DFT results

crystal; symmetry; case; theory; result; measured
monoclinic ordered Na0.5Li0.5Te0.5S1.5; P21/c; -; r²SCAN; volume per atom 22.9 Å^3/atom; -
monoclinic Zn2P2S6; C2/m; -; r²SCAN; ε_elec from r2SCAN 6.04; -
BaPbSe2; P21/c; (010) surface; r²SCAN; ionisation energy 4.43 eV; -
cubic V7Te; F4132; -; r²SCAN; magnetic moment 0.00 μB/atom; -
orthorhombic WIr (102); Pnma; -; r²SCAN; surface energy σ 2.97 J/m2; -
cubic Ba4Fe6O12Se; I-43m; -; r2SCAN+U+rVV10; "maximum on-site magnetic moment 3.67 μB; μ_0M_s 0.00 T; FM stabilisation energy against the most favourable competing order -338 meV per magnetic atom"; -
tetragonal Zn2AuInSe4; I-42m; -; HSE06; "calculated minimum vertical gap between the valence and conduction bands 0.94 eV; calculated fundamental gap including spin–orbit effects 0.84 eV; density ρ 6.23 g/cc; energy above the convex hull of competing phases 50 meV atom⁻¹"; -
hexagonal ScCl3; P63/mmc; -; an optimally tuned hybrid (PBE-based); "calculated lowest direct band gap minus fundamental band gap from the optimally tuned hybrid 0.02 eV; tuned fraction of short-range exact exchange 44.1 %; quadratic spread of the Wannier function used to tune the functional 1.36 Å²"; -
tetragonal Ti4AlSb2; I4/mcm; O interstitial defect; r²SCAN; "interstitial oxygen binding energy 3.17 eV; lattice volume expansion due to a single oxygen interstitial 0.2 Å3; change in total cell magnetisation on addition of one oxygen atom -5.14 μB"; -
HfZr2O6; P42/nmc; -; r²SCAN; B0 193 GPa; -
cubic MgFeIr2 (311); Fm-3m; -; r²SCAN; vacuum work function 3.88 eV; -
Li2MgB4C4; C2/c; (100) surface; band alignment in G0W0 (on r2SCAN's bands); "IP (G0W0) 2.71 eV; G0W0 electron affinity of the most stable surface 0.74 eV"; -
trigonal Co18Au20Ge3 (0001); P3; -; r²SCAN; surface energy σ 0.66 J/m2; -
tetragonal Hf3Os2Bi2 (001); I4/mmm; -; r²SCAN; vacuum work function 4.12 eV; -
CaCu5-type YCu5 (11-20); -; -; r²SCAN; vacuum work function 3.98 eV; -
hexagonal Te2Se; P63mc; H interstitial defect; the study of a defect (r2SCAN+rVV10, against HSE06's band edges); defect formation energy for a midgap Fermi level, minimized over the allowed atomic chemical potentials 1.11 eV; -
cubic Mo3Co2AsN; Fd-3m; neutral vacancy on the N sublattice, N-rich regime; r²SCAN; formation enthalpy 1.76 eV; -
trigonal Lu2WO6; P321; -; r²SCAN; volume per atom 13.0 Å^3/atom; Lu2WO6 (P2/c): volume = 11.96 Å³/atom (300 K, diffraction)
tetragonal Cu2CdGe3S8; P-4; -; HSE06; calculated electronic band gap 2.28 eV; -
monoclinic K3NdV2O8; P21/m; -; r²SCAN; "density ρ 3.69 g/cc; energy above the convex hull of competing phases -37 meV atom⁻¹"; -
rhombohedral Mg3V2O8 (11-20); R-3m; -; r²SCAN; surface energy σ 1.24 J/m2; -
triclinic Al3O4(OH); P-1; -; r²SCAN; B0 195 GPa; -
monoclinic Na2TeO3; P21/c; -; r2SCAN+rVV10; B0 45 GPa; -
monoclinic Ag11GaMoAs3Se16 (010); Pm; -; r2SCAN+rVV10; surface energy σ 0.37 J/m2; -